First-principles data

When In2Al3N5 [No. 166] is calculated with r2SCAN (remark: doubtful), the me* is 0.24 m₀.
We ran PET-OMat-S (machine-learned potential) on TiNiSi2 [No. 123] and found that its cell volume per atom is 13 A^3/atom.
When PbMgSSe [No. 160] is calculated with PBEsol0, the computed smallest valence-to-conduction band gap at the same k-point is 3.402 eV.
We ran PBEsol on TiPd2Zn [No. 123] and found that its cell length a is 3.219 angstrom, its unit cell dimension c is 5.615 angstrom, its mass density is 9.304 g/cm3 and its average nearest-neighbour interatomic distance is 2.673 angstrom.
When Li12Au4SO11 [No. 38] (-0.75% uniaxial deformation along [010]) is calculated with PBEsol, the cell length a is 3.679 angstrom, the unit-cell parameter b is 12.87 angstrom, the unit cell dimension c is 13.10 angstrom, the mass density is 5.781 g/cm3, the average nearest-neighbour interatomic distance is 1.947 angstrom and the min. Au–1NN distance is 1.985 angstrom.
We ran PBEsol on half-Heusler TaFeSb [F-43m] and found that its lowest optical-branch frequency at the BZ center (negative for an imaginary mode) is 184.2 cm⁻¹, its average ε∞ is 20.99, its n_avg (long-wavelength limit, mean over directions) is 4.581 and its birefringence n∥ − n⊥ relative to the optic axis is 0.000.
When LiGe2N3 [No. 36] (using the LiSi2N3 cell parameters) is calculated with LDA, the me* is 0.35 m₀.
We ran PBEsol on ZrAs2 [No. 62] (under biaxial strain of +4.5% in the (100) plane, other dimensions fixed) and found that its electronic density of states near the Fermi level (within about 0.4 eV) is 0.230 states/eV per atom.
We ran r2SCAN on LuLaRu6Si4 [No. 191] ((0001) in-plane biaxial strain of -3%) and found that its electronic density of states near the Fermi level (within about 0.4 eV) is 0.772 states/eV per atom and its mean in-plane normal stress in the tension-positive convention is -10.39 GPa.
When Na2SrSnO4 [No. 187] (-1.6% uniaxial deformation along [0001]) is calculated with PBE, the strain energy Es is 1.877 meV per atom and the stress along the uniaxial loading direction (positive for tension) is -2.189 GPa.
We ran r²SCAN+rVV10 on ScSbSe2Te [R3m] and found that its me* is 0.76 m₀.
We ran r²SCAN+D3(BJ) on BiSbSe3 [No. 160] (remark: doubtful: the gap is so narrow that the bands may be crossed or inverted) and found that its computed smallest valence-to-conduction band gap at the same k-point is 0.136 eV.
When rock-salt SrO [Fm-3m] (at 2 GPa) is calculated with HSE06@PBE, the computed smallest valence-to-conduction band gap at the same k-point is 5.093 eV. Measurements on SrO (NaCl structure, Fm-3m) at ambient pressure find a smallest direct gap of 5.79 eV (2 K, at X).
When LiInO2 [P63/mmc] is calculated with PBE0, the computed band gap is 3.8 eV. Experiment gives LiInO2 (tetragonal, I41/amd) a band gap of 4.0 eV (powder, UV-vis diffuse reflectance).
When HgSiO3 [C2/m] is calculated with vdW-DF, the me* is 0.31 m₀.
We ran PET-OMat-S+D3(BJ) (machine-learned potential) on Ag3SbSe3 [R3c] (remark: without LO-TO splitting) and found that its highest phonon wavenumber at q = 0 (without LO–TO splitting) is 234 cm⁻¹.
We ran PBEsol on B2Te5 [No. 87] (remark: without LO-TO splitting) and found that its highest phonon wavenumber at q = 0 (without LO–TO splitting) is 633 cm⁻¹.
When hexagonal ZnSe is calculated with LDA, the static dielectric constant ε0 is 10. Experimentally, ZnSe (F-43m) has a static permittivity of 8.8 (0 K, low-frequency capacitance).
When Sn2S3Se [No. 164] is calculated with r²SCAN+D3(BJ), the electronic density of states near the Fermi level (within about 0.4 eV) is 0.143 states/eV per atom.
We ran GFN1-xTB (tight binding) on Ge3C [P3m1] (at 12 GPa) and found that its computed band gap is 0.0 eV.
When Pb3S2Se [No. 139] is calculated with PBEsol, the me* is 0.14 m₀.
We ran PET-OMat-S (machine-learned potential) on RbYCr2O6 [No. 123] (remark: without LO-TO splitting) and found that its highest phonon wavenumber at q = 0 (without LO–TO splitting) is 606 cm⁻¹.
We ran HSE03 on 2H-WSe2 [No. 194] ((0001) in-plane biaxial strain of -3%) and found that its computed band gap is 1.2 eV. Measurements on unstrained WSe2 (P63/mmc) find a band gap of 1.35 eV (295 K, optical absorption and photoresponse).
When CaSnO3 [No. 38] is calculated with LDA, the ΔE relative to Pm-3m is -31.90 meV per atom.